Simulation summary

Compound; Symmetry; Case; Method; Atomic volume [Å3/atom]; experiment
CoPt3Ge2Si2; Pm; -; GGA-PBE; 15.2; -
La6AlSb; P4/mmm; -; GGA-PBEsol; 29.4; -
6H-SiC; P63mc; -; GGA-PBEsol; 10.4; volume 10.36 Å³/atom (6-layer polytype, diffraction)
MgInAlO4; R3m; +0.5% strain applied along the [0001] axis; GGA-PBEsol; 11.2; -
C; R-3m; -; rVV10; 9.1; C (Fd-3m): volume 5.67 Å³/atom (diffraction)
Mg2PdAl; F-43m; -; GGA-PBEsol; 16.4; -
Sr3V2O5F2; I4/mmm; -; PBE+U; 14.1; -
Sb2STe2; R3m; -; PET-MAD-S 1.6+D3(BJ) (machine-learned potential); 29.5; -
Ga2AlN3; R3; -; GGA-PBEsol; 11.1; -
Cd2Ti2P3Cl3; C2/m; pressure: 3 GPa; PET-OMat-S+D3(BJ) (machine-learned potential); 19.1; -
Mn2NiCu; R3m; -; PET-OMat-S (machine-learned potential); 11.0; -
ordered Ge1.5Si1.5N4; P-6; -; LDA; 11.2; -
Mg10ZnPb; P-62m; +1.5% biaxial strain in the (0001) plane; GGA-PBEsol; 22.5; -
ordered In0.5Sc0.5N; Pna21; +2.4% strain applied along the [100] axis; PET-OMAD-S (machine-learned potential); 14.9; -
Nb3S4; P63/m; -; vdW-DF; 20.3; -
ordered Ga0.5Al0.5N; P4/mmm; -; GGA-PBE; 9.1; -
FeCoNi2; C2/m; -; SevenNet-l3i5 (machine-learned potential); 10.8; -
YPtBi; F-43m; -; GGA-PBEsol; 24.5; -
ordered Ta1.5Nb1.5Sn; Pmm2; -; GGA-PBEsol; 18.2; -
In2AlAs2Sb; P3m1; biaxial ε∥ = -2.4%, (0001) plane; GGA-PBE; 28.8; -
RuCu3Al8; C2; -; MACE-MPA-0 (machine-learned potential); 15.1; -
ordered In0.5Ga0.25Al0.25Sb0.25As0.75; Cm; -4.5% strain applied along the [100] axis; PET-OMat-S (machine-learned potential); 27.5; -
Fe2Co5; I4/mmm; -0.5% biaxial strain in the (001) plane; EAM (force field); 11.3; -
Pt3PdSi4; Pmc21; -0.5% strain applied along the [100] axis; SevenNet-l3i5 (machine-learned potential); 15.3; -
WReTe4; P-6m2; pressure: 4 GPa; rev-vdW-DF2; 23.5; -
Sr2ZrFeO6; Fm-3m; -; GGA-PBE; 12.5; -
Mo; Im-3m; pressure: 4 GPa; r²SCAN; 15.4; Mo (Im-3m) at ambient pressure: volume 15.57 Å³/atom (diffraction)
PtSi; P213; -; GGA-PBEsol; 14.8; PtSi (Pnma): volume 14.95 Å³/atom (diffraction)
HgBeS2; P4/mmm; -; PET-OMAD-S (machine-learned potential); 16.9; -
Co4NiSi10; R-3m; +2.4% biaxial strain in the (10-10) plane; r²SCAN; 12.9; -
Pb2SbAsTe5; P3m1; -; optB88-vdW; 33.7; -
Bi2AlRuO6; R3; -; GGA-PBE; 12.0; -